Simulation summary

Within HSE06+D3(BJ), Te substituting for Se in beta-GaSe (P63/mmc) (1 in 16) is found to have a calculated largest gap near EF of 1.808 eV and a calculated electronic gap between occupied and empty levels of 1.808 eV. As measured, undoped GaSe (P63/mmc) has a band gap of 2.01 eV (295 K, photoluminescence peak).